WC run on KBaSb (P4/nmm) (remark: doubtful) finished: harmonic mean of the directional hole effective masses = 1.033 m_e
LDA run on VAl (Pmma) (remark: doubtful: it includes the strain energy of another functional's geometry) finished: heat of formation = -0.20 eV/atom
TASK run on Mn2P (P4/nmm) (remark: not the ground state) finished: density of states N(E) averaged over approximately E_F ± 0.2 eV = 0.589 states/eV per atom, spin polarisation in the vicinity of the Fermi level = -1.49 %, largest atomic spin magnetic moment = 3.629 Bohr magnetons [experimental value: Mn2P (hexagonal, P-62m): ordered moment = 1.68 μB (for Mn, 4.2 K, Mn II site)]
revTPSS run on Sr2Sn4TeS5 (C2) finished: harmonic mean of the directional hole effective masses = 0.217 m_e
MS-B86bl run on Co4PtNi (P6/mmm), at 9 GPa finished: density of states N(E) averaged over approximately E_F ± 0.2 eV = 0.754 states/eV per atom, spin polarisation in the vicinity of the Fermi level = -63.81 %, largest atomic spin magnetic moment = 1.964 Bohr magnetons
CHGNet 0.3.0+D3(BJ) (machine-learned potential) run on Rb4HClBr2 (P2/m) finished: average volume per atom = 36.9 Å³ per atom
SevenNet-0 (machine-learned potential) run on Cd3ZnP8 (P1) finished: average volume per atom = 23.0 Å³ per atom
LDA run on GaInSc2N4 (Cmmm), under biaxial strain of +2.4% in the (100) plane (remark: doubtful: the gap is so narrow that the bands may be crossed or inverted) finished: calculated band gap E_g = 0.07 eV
GGA-PBEsol run on PtCoCrTa (P2/m) finished: average volume per atom = 13.3 Å³ per atom
GGA-PBEsol run on InAl3As3N (Pm) finished: lowest optical phonon frequency at Γ (imaginary shown as negative) = 33.62 cm^-1
r²SCAN run on AgIn5Se8 (P-42m) finished: average volume per atom = 29.1 Å³ per atom [experimental value: volume = 27.86 Å³/atom (diffraction)]
r2SCANh run on LiNbO3-type ZnGeO3 finished: calculated E_g (direct) = 3.334 eV
r²SCAN run on Al3GaAs4 (P-43m), under biaxial strain of -3% in the (001) plane finished: calculated E_g (direct) = 1.553 eV [experimental value: unstrained Ga0.25Al0.75As (alloy, F-43m): smallest direct gap = 2.42 eV (300 K, Schottky barrier photoresponse)]
r²SCAN run on AuNb8 (I4/mmm) finished: average volume per atom = 17.9 Å³ per atom
optB88-vdW run on LuGeS (P4/nmm) finished: density of states N(E) averaged over approximately E_F ± 0.2 eV = 0.304 states/eV per atom
DD-RSH-CAM run on AuRbSeTe2 (C2/c) finished: calculated E_g (direct) = 1.386 eV
GGA-PBEsol run on InScFr2I6 (Fm-3m) finished: average volume per atom = 45.1 Å³ per atom
r²SCAN run on Sn5Si3 (Amm2) finished: ρ_calc = 4.847 g/cm^3, avg. NN distance r_NN = 2.579 Å, a-axis lattice constant = 4.348 Å, lattice constant b = 8.632 Å, c-axis length = 12.37 Å, average distance from the Sn site to its 4 nearest neighbors = 2.720 Å
HSE run on GaIn5P5Sb (Pmm2) (remark: doubtful) finished: harmonic mean of the directional hole effective masses = 0.178 m_e
r²SCAN run on AcKSeTe (R3m) finished: CBM effective mass = 0.54 m_e
PET-MAD-S 1.6 (machine-learned potential) run on Al3Cu2Ir (P-3m1) finished: bulk elastic modulus = 146 GPa
GGA-PBEsol run on PbAg2Br4 (C2/m) finished: heat of formation = -0.65 eV/atom
HSE12 run on PbSn4SeTe4 (R3m) finished: calculated E_g (direct) = 0.648 eV
HSE run on 3R-AlAgO2 (remark: doubtful: it includes the strain energy of another functional's geometry) finished: heat of formation = -2.07 eV/atom